DFT results

## Sn3CdAg7GdTe4Se8 [P1, No. 1]
hybrid DFT (HSE06) results
calculated minimum vertical gap between the valence and conduction bands: 0.59 eV

## In2Se7 [P212121]
hybrid DFT (HSE06) results
calculated minimum vertical gap between the valence and conduction bands: 1.59 eV

## Al4Be3O9 [P1, No. 1]
hybrid DFT (HSE06) results
calculated minimum vertical gap between the valence and conduction bands: 6.81 eV
density ρ: 3.59 g/cm³
ΔE vs. competing phases: 76 meV per atom

## ZnWN2 [P63mc]
DFT (r2SCAN) results
calculated minimum vertical gap between the valence and conduction bands: 1.47 eV

## TiLaSbO6 [P312, No. 149]
DFT (r2SCAN) results
calculated minimum vertical gap between the valence and conduction bands: 3.59 eV

## Sc4Sr3O9 [R3, No. 146]
hybrid DFT (HSE06) results
calculated minimum vertical gap between the valence and conduction bands: 5.46 eV
density ρ: 4.46 g/cm³
ΔE vs. competing phases: 24 meV per atom

## AcAsS [P4mm, No. 99]
hybrid DFT (HSE06) results
calculated minimum vertical gap between the valence and conduction bands: 0.60 eV
calculated SOC-corrected band gap: 0.54 eV

## NaBeAs [P63/mmc]
hybrid DFT (HSE06) results
calculated minimum vertical gap between the valence and conduction bands: 2.25 eV

## WCu2O4 [P-1, No. 2]
r²SCAN+U+rVV10 results
calculated minimum vertical gap between the valence and conduction bands: 1.32 eV
measured: WCu2O4 (P1): band gap 1.97 eV (powder, diffuse reflectance)

## MoSr3O6 [P1, No. 1]
hybrid DFT (HSE06) results
calculated minimum vertical gap between the valence and conduction bands: 3.67 eV

## Zr15WO9N16 [P1]
DFT (r2SCAN) results
calculated minimum vertical gap between the valence and conduction bands: 2.42 eV

## RuBa2H6 [Fm-3m, No. 225]
hybrid DFT (HSE06) results
calculated minimum vertical gap between the valence and conduction bands: 3.46 eV

## Th3SiS8 [I-42m, No. 121]
hybrid DFT (HSE06) results
calculated minimum vertical gap between the valence and conduction bands: 3.02 eV
calculated SOC-corrected band gap: 2.88 eV

## Ba4Pd2TiO8 [Immm]
hybrid DFT (HSE06) results
calculated minimum vertical gap between the valence and conduction bands: 2.25 eV
calculated SOC-corrected band gap: 1.70 eV
density ρ: 6.73 g/cm³
ΔE vs. competing phases: 38 meV per atom

## Ge2MoO6 [P21/c, No. 14]
r²SCAN+U results
calculated minimum vertical gap between the valence and conduction bands: 1.07 eV
calculated SOC-corrected band gap: 0.92 eV

## RbKSn2 [I41/acd]
hybrid DFT (HSE06) results
calculated minimum vertical gap between the valence and conduction bands: 1.32 eV
calculated SOC-corrected band gap: 1.29 eV

## Ag3TiTaS6 [P3]
hybrid DFT (HSE06) results
calculated minimum vertical gap between the valence and conduction bands: 1.69 eV
calculated SOC-corrected band gap: 1.60 eV

## Cs2Y2Ti3O10 [P-1]
r²SCAN+U+rVV10 results
calculated minimum vertical gap between the valence and conduction bands: 2.87 eV

## ZrTi2Ta2MoO14 [P21/m]
hybrid DFT (HSE06) results
calculated minimum vertical gap between the valence and conduction bands: 3.32 eV

## V3Bi2K3O12 [C2/c, No. 15]
hybrid DFT (HSE06) results
calculated minimum vertical gap between the valence and conduction bands: 4.17 eV
calculated SOC-corrected band gap: 3.81 eV

## HfZnO3 [R-3, No. 148]
hybrid DFT (HSE06) results
calculated minimum vertical gap between the valence and conduction bands: 5.99 eV

## gamma-copper iodide [F-43m, No. 216]
hybrid DFT (HSE06) results
calculated minimum vertical gap between the valence and conduction bands: 2.67 eV
measured: band gap 3.12 eV

## Mo6BaO12 [R-3, No. 148]
hybrid DFT (HSE06) results
calculated minimum vertical gap between the valence and conduction bands: 2.53 eV

## LaWSbO6 [P212121]
DFT-PBEsol results
calculated minimum vertical gap between the valence and conduction bands: 3.23 eV

## Ta5LiO13 [Pmc21, No. 26]
hybrid DFT (HSE06) results
calculated minimum vertical gap between the valence and conduction bands: 4.28 eV
calculated SOC-corrected band gap: 3.92 eV

## NpThO4 [Fd-3m, No. 227]
hybrid DFT (HSE06) results
calculated minimum vertical gap between the valence and conduction bands: 3.17 eV

## TiCaK2O4 [Pbcm, No. 57]
hybrid DFT (HSE06) results
calculated minimum vertical gap between the valence and conduction bands: 4.97 eV

## MgSe (magnesium selenide) [P4/nmm, No. 129]
hybrid DFT (HSE06) results
calculated minimum vertical gap between the valence and conduction bands: 2.95 eV
calculated SOC-corrected band gap: 2.91 eV
measured: MgSe (zinc blende, F-43m): band gap 4.05 eV (300 K); MgSe (zincblende, F-43m): band gap 4.0 eV

## Zr3Zn2Ca8O16 [C2/m, No. 12]
hybrid DFT (HSE06) results
calculated minimum vertical gap between the valence and conduction bands: 3.99 eV

## LiCuMgSiSe4 [I-4]
hybrid DFT (HSE06) results
calculated minimum vertical gap between the valence and conduction bands: 2.69 eV

## Sr3GeO [P63/mmc, No. 194]
hybrid DFT (HSE06) results
calculated minimum vertical gap between the valence and conduction bands: 1.35 eV
calculated SOC-corrected band gap: 1.29 eV

## TaSr2Rb3O6 [C2/m, No. 12]
r²SCAN+rVV10 results
calculated minimum vertical gap between the valence and conduction bands: 3.99 eV